Calculations on monoclinic ordered GeSe0.75Te0.25 (Pm) with DD-r²SCANH yield a calculated min. direct gap of 1.240 eV.

With DFT-HSE06, we obtain for monoclinic SnPb5Se5Te (P2/m) (at 3 GPa) (remark: doubtful: the gap is so narrow that the bands may be crossed or inverted) a calculated min. direct gap of 0.129 eV.

Calculations on hexagonal CsY2TlTe4 (P-6m2) (+2.4% biaxial strain in the (0001) plane) with HSE12 yield a calculated min. direct gap of 2.860 eV.

Calculations on rhombohedral SrAsH (R3m) (+1.5% biaxial strain in the (0001) plane, other dimensions held) with DFT-PBEsol yield a calculated min. direct gap of 1.514 eV.

With DFT-PBEsol, we obtain for BaCaCdAs2 (Cmc21) a calculated min. direct gap of 0.705 eV.

With DFT-HSE06, we obtain for 2H-MoTe2 (P63/mmc) (+1.5% shear strain between [11-20] and [0001]) a calculated min. direct gap of 1.443 eV. In the lab, unstrained MoTe2 (P63/mmc) shows a smallest direct gap of 1.03 eV (room-temperature photoluminescence).

With HISS, we obtain for C3H6S (P21/c) a calculated min. direct gap of 3.544 eV.

With TASK, we obtain for B2 strontia a calculated min. direct gap of 4.362 eV. Experiment gives SrO (phase not stated) a smallest direct gap of 5.79 eV (2 K, at X).

With r²SCAN+D3(BJ), we obtain for As2Sb2Se3Te3 (P2/m) a calculated min. direct gap of 0.238 eV.

Calculations on monoclinic ordered Ga0.5Al0.5N (Cm) with DFT-PBEsol yield a calculated min. direct gap of 2.911 eV.

Calculations on monoclinic PbBi2Te2Se2 (P2/m) (+1.5% uniaxial strain along [100]) with N12-SX yield a calculated min. direct gap of 0.865 eV.

Calculations on rhombohedral Bi3SbS2Te4 (R3m) (-1.2% biaxial strain in the (0001) plane) with HSE06+D3 yield a calculated min. direct gap of 1.148 eV, an energy relative to the unstrained structure of 2.404 meV/atom and an average in-plane normal stress (+ tensile, − compressive) of -1.044 GPa.

With DFT-HSE06, we obtain for trigonal SrPbZn2O2S2 (P3m1) (-2.4% uniaxial strain along [11-20]) a calculated min. direct gap of 3.327 eV and an optical transition energy (median) of 7.051 eV.

Calculations on tetragonal GeH8 (I-4m2) (at 1 GPa) with DFT (LDA) yield a calculated min. direct gap of 5.163 eV.

Calculations on tetragonal lithium orthoantimonate (I4/mmm) (on the lattice of Li3UO4) with r²SCAN+SOC yield a calculated min. direct gap of 2.240 eV.

With r²SCAN+D3(BJ), we obtain for orthorhombic B4NP2As (Pmm2) (remark: doubtful: the gap is so narrow that the bands may be crossed or inverted) a calculated min. direct gap of 0.207 eV.

With rVV10, we obtain for triclinic PdS2Br6 (P-1) (on the lattice of PdSe2Br6) a calculated min. direct gap of 1.137 eV.

With TASK, we obtain for 1T-platinum(IV) sulfide (P-3m1) (+2.25% shear strain between [11-20] and [0001]) a calculated min. direct gap of 1.296 eV.

Calculations on Cd8SeTe7 (R3m) with DFT-PBEsol yield a calculated min. direct gap of 0.421 eV.

Calculations on ZrAs2O6F2 (P-3m1) (-1.2% uniaxial strain along [0001]) with LMBJ yield a calculated min. direct gap of 5.757 eV.

With r²SCAN+rVV10, we obtain for rhombohedral gallium(II) sulfide (R-3m) (+1% biaxial strain in the (10-10) plane) a calculated min. direct gap of 2.117 eV. In experiments on GaS (3-layer polytype, R-3m), the band gap is 2.55 eV (film, room-temperature photoluminescence).

With GLLB-SC, we obtain for tetragonal Sr2Ca2Sb2S (I4/mmm) (+4.5% shear strain between [001] and [110]) a calculated min. direct gap of 2.375 eV.

Calculations on orthorhombic K8NaLi3P4 (Imm2) with evGW0@PBEsol yield a calculated min. direct gap of 1.244 eV.

With DFT-HSE06, we obtain for Al3NbO7 (Pnma) a calculated min. direct gap of 4.206 eV.

With WC, we obtain for B-tantala (+1.5% uniaxial strain along [100]) a calculated min. direct gap of 3.156 eV. Measurements on unstrained Ta2O5 (Amm2) find a band gap of 4.0 eV (powder, diffuse reflectance).

Calculations on hexagonal zirconium(IV) sulfide (P-6m2) with HSE06+D3(BJ) yield a calculated min. direct gap of 1.660 eV.

Calculations on orthorhombic Pb4GaNbO8 (Cmmm) (at 2 GPa) with DFT (LDA) yield a calculated min. direct gap of 1.748 eV.

With LC-ωPBE, we obtain for rhombohedral Ag2TeCl6 (R-3) (+0.5% biaxial strain in the (11-20) plane) a calculated min. direct gap of 8.143 eV.

Calculations on 3R-LaCuO2 (+3% biaxial strain in the (11-20) plane, other dimensions held) with r²SCAN0 yield a calculated min. direct gap of 5.093 eV.

With DFT (LDA), we obtain for C10H6Tl2F4N4 (C2/m) (at 3 GPa) a calculated min. direct gap of 1.632 eV.

Calculations on cubic SiC2N4 (Pn-3m) (+2.4% biaxial strain in the (111) plane) with DFT-HSE06 yield a calculated min. direct gap of 5.575 eV, an optical transition energy (median) of 8.039 eV, an energy relative to the unstrained structure of 0.714 meV/atom and an average in-plane normal stress (+ tensile, − compressive) of 0.438 GPa.

Calculations on monoclinic SnGe3Se3Te (Pm) (+1.12% shear strain between [010] and [100]) with GW (G₀W₀@PBE) yield a calculated min. direct gap of 0.980 eV.